Calculated properties

[r2SCAN] L12 Pd₃Y (space group Pm-3m): B_0 = 138 GPa
[RPBE] CuErSb₂(102) (space group P4/nmm): RPBE adsorption energy of H = -0.02 eV
[r2SCAN] Be2PbGeP4 (space group I-4), (123) surface (remark: may be polar): surface energy γ = 0.90 J/m²
[r2SCAN] GaZnAgS₃ (space group Cm): ΔE for the lowest-energy site swap of two unlike atoms = 0.20 eV
[r2SCAN+rVV10] NbMn₂S₆ (space group C2/m): G-modulus = 20 GPa, Young's modulus of elasticity = 51 GPa
[r2SCAN] Ni₈Fe (space group I4/mmm): ΔE for the lowest-energy site swap of two unlike atoms = 0.39 eV
[r2SCAN] Cd₂Pt₃Ge (space group R-3m): G-modulus = 51 GPa, Young's modulus of elasticity = 140 GPa
[r2SCAN+rVV10] PdP₄F₁₂(110) (space group I-43m): ionisation energy = 6.94 eV
[r2SCAN] ScIrO4 (space group P21/c), interstitial Al (remark: may include the filling of a band): E_bind (single Al interstitial) = 5.42 eV, voltage for inserting one aluminum atom = 1.81 V
[r2SCAN] Zr₃Si(310) (space group P4₂/n): electron work function = 3.40 eV
[G0W0 from r2SCAN] Na₃SiTe₃ (space group P2₁/c), start: r²SCAN: minimum direct G0W0 band gap (r2SCAN starting point) = 3.46 eV, minimum direct gap minus fundamental gap from G0W0 on top of r2SCAN = 0.01 eV
[r2SCAN] Zn₈Y₂Ba₂O₁₃ (space group Cm): net spin moment = 0.00 Bohr magnetons per atom
[r2SCAN] Y2ScS3 (space group P-3m1), (10-12) surface: electron work function = 2.46 eV
[r2SCAN] Ta₃Dy₂Ge₄ (space group P2₁/c): average volume per atom = 18.5 Å³/atom
[r2SCAN] VInO₂ (space group C2/m), neutral Va_O center: net magnetic moment of the vacancy supercell relative to the pristine supercell = 0.74 Bohr magnetons
[r2SCAN+rVV10] Cd3Te2Se (space group Cc): D_calc = 5.74 g/cm³, energy relative to competing phases = 7 meV atom⁻¹, cohesive energy (E_coh) = 2.53 eV/atom
[r2SCAN] CsCo3O6 (space group Cmcm): maximum local magnetic moment = 0.89 Bohr magnetons, spontaneous magnetization = 0.00 T, energy advantage of parallel spin alignment over the best alternative arrangement = -31 meV per magnetic atom
[r2SCAN] Fe₂CaB₆ (space group Immm): heat of formation = -0.35 eV/atom
[r2SCAN] RuAl₆Lu₁₇O₃₆(001) (space group P1): surface energy γ = 1.47 J/m²
[r2SCAN+rVV10] tausonite (TiSrO₃): conduction-band density of states effective mass = 2.28 m0, hole DOS mass = 5.15 m0, effective electron mass m_n* in the direction of lowest mass = 0.68 m0, effective electron mass m_n* in the direction of largest mass = 0.68 m0, hole effective mass in the lightest direction = 1.82 m0; vs experiment: electron mass 1.8 mₑ (roughly, a density-of-states mass, at light doping, below 9 K, from the electronic specific heat, on Nb-doped single crystals)
[r2SCAN] ZnGd₂(107) (space group I4/mmm): electron work function = 3.15 eV
[r2SCAN+rVV10] chalcopyrite CaGeN₂: average volume per atom = 13.0 Å³/atom
[r2SCAN] IrWO6 (space group P21/c): elongation of the Wulff polyhedron = 1, equilibrium morphology flatness = 1.33, percentage of total facet area from the dominant form in the equilibrium morphology = 44 %, weighted surface energy γ̄ (Wulff shape) = 0.706 J/m², E_f of a 5 nm nanoparticle = -1.325 eV/atom, degree of sphericity of the equilibrium crystal habit = 0.87
[r2SCAN] Pd₈Fe (space group I4/mmm): heat of formation = -0.10 eV/atom
[DD-r2SCANH with spin-orbit coupling] CsNa3Li12Si4O16 (space group I4/m): calculated energy gap = 8.92 eV
[r2SCAN+rVV10] PdNd₂Sb₄ (space group P-4m2): heat of formation = -0.95 eV/atom
[r2SCAN] GdHfRh2 (space group Fm-3m), (110) surface: surface energy γ = 1.17 J/m²
[r2SCAN+U+rVV10] Sc₂CaO₄ (space group Fd-3m), spin-paired calculation: D_calc = 3.48 g/cm³; vs experiment: Sc2CaO4 (Pnma): density 3.89 g/cm³
[r2SCAN] TaHfScO₆ (space group P321): average volume per atom = 11.8 Å³/atom
[DD-RSH-CAM with spin-orbit coupling] TaBa₂N₃ (space group C2/c): calculated energy gap = 3.43 eV
[RPBE] SnCuPt₆(111) (space group Fm-3m): RPBE adsorption energy of H = -0.44 eV, RPBE adsorption energy of O = 1.38 eV, ΔE_H* − ΔE_O* (RPBE) = -1.82 eV
[r2SCAN] Sc₄AsS₂ (space group Cmcm): D_calc = 3.94 g/cm³, energy relative to competing phases = 11 meV atom⁻¹, cohesive energy (E_coh) = 5.23 eV/atom, N(E_F) = 0.54 per eV per atom